Calculated properties

compound	system	functional	remark	maximum zone-center phonon frequency (no LO-TO splitting) [1/cm]	observed
chalcopyrite copper indium disulfide	biaxially strained by +3% in the (001) plane	r²SCAN	without LO-TO splitting	306	unstrained CuInS2 (I-42d): highest zone-centre phonon = 328 cm⁻¹ (infrared spectroscopy)